Simulation summary

In the lab, SnO2 (P42/mnm) shows an electron affinity of 5 eV. Calculations on a 2D slab of SnO$_{2}$ (space group P6$_{3}$mc, No. 186) (5L) with r2SCAN+D3(BJ) (remark: doubtful) yield an electron affinity of 6.28 eV.

With DFT (LDA), we obtain for a 2D slab of SnGeBi$_{4}$Se$_{4}$Te$_{4}$ (remark: doubtful) an electron affinity of 4.98 eV.

With DFT-PBE, we obtain for the (010) surface of Ge2BiSbTe5 (space group Cm) (6.2 Å film) an electron affinity of 3.77 eV.

With DFT-PBE, we obtain for the (010) surface of GeSi3C4 (space group Cm) (5.7 Å film) an electron affinity of 4.34 eV.

With RPBE, we obtain for a (11-20) film of Ga2AlP2Sb (about 8 Å thick (on the ordered crystal's own axes), with As for the outermost Sb) an electron affinity of 4.06 eV.

Calculations on the (11-20) MgZn$_{3}$O$_{4}$ surface (space group P3m1, No. 156) (6.5 Å thick) with DFT-PBEsol yield an electron affinity of 4.12 eV.

Calculations on the (100) SnSi$_{2}$Ge$_{3}$ surface (space group Pmn2$_{1}$, No. 31) (film thickness: 8.1 Å, termination: H) with DFT-r2SCAN yield an electron affinity of 3.31 eV.

Calculations on a 2D slab of Mo$_{4}$Se$_{5}$S$_{3}$ (space group Cm, No. 8) (1 ML) with r2SCAN+rVV10 (remark: doubtful) yield an electron affinity of 4.02 eV.

Calculations on a 2D slab of PbSnO$_{2}$ (space group P4mm, No. 99) (2L) with rev-vdW-DF2 (remark: doubtful) yield an electron affinity of 2.16 eV.

With PBE+D3(BJ), we obtain for the (11-20) In$_{2}$NP surface (space group P3m1, No. 156) (5.7 Å thick) an electron affinity of 4.55 eV.

With HSE06@PBE, we obtain for the (11-20) wurtzite MgTe surface (11.4 Å thick) an electron affinity of 2.89 eV.

Calculations on a sheet of WSSe (space group Cm) (1 layer) with HSE06@PBE (remark: doubtful) yield an electron affinity of 3.33 eV.

With DFT (LDA), we obtain for the (110) surface of argutite (GeO$_{2}$) (15.9 Å thick) an electron affinity of 6.95 eV.

When ZnO (P63mc) is measured, the electron affinity is 4.2 eV (approximate). Calculations on the (001) rock-salt ZnO surface (8.5 Å thick) with MS2 yield an electron affinity of 4.32 eV.

In the lab, Cs2O (R-3m) shows an electron affinity of 0.6 eV (approximate). With HSEsol, we obtain for the (11-20) anti-CdCl2-type Cs$_{2}$O surface (6.2 Å thick) an electron affinity of 1.21 eV.

With DFT-PBE, we obtain for the (100) surface of Cs2S3 (space group Cmc21) (11.4 Å film) an electron affinity of 2.30 eV.

With HSE06@PBE, we obtain for the (010) GeSiO$_{4}$ surface (space group Cmmm, No. 65) (6.1 Å thick) an electron affinity of 4.96 eV.

Calculations on a 2D slab of BiSbS$_{3}$ with rSCAN (remark: doubtful) yield an electron affinity of 4.59 eV.

When MoTe2 (P63/mmc) is measured, the electron affinity is 4.14 eV (film, 5.6 nm, UPS valence edge combined with the Tauc gap). With rev-vdW-DF2, we obtain for a 2D slab of 2H-MoTe$_{2}$ (2L) an electron affinity of 4.08 eV.

With rSCAN, we obtain for a 2D slab of MoSSe (space group Cm, No. 8) (2L) (remark: doubtful) an electron affinity of 4.07 eV.

Calculations on a 2D slab of ZnSnBr$_{6}$ (space group R3, No. 146) (1 ML) with PBE+D3(BJ) yield an electron affinity of 5.07 eV.

With DFT (LDA), we obtain for a 2D slab of AlOCl (space group Pmmn, No. 59) (2L) an electron affinity of 1.99 eV.

As measured, BeO (P63mc) has an electron affinity of 1.5 eV. With DFT-PBE, we obtain for the (11-20) wurtzite BeO surface (8.1 Å thick) an electron affinity of 0.36 eV.

Calculations on the (001) surface of alpha-NaVO3 (space group C2/c) (5.6 Å film) with DFT-PBE yield an electron affinity of 4.17 eV.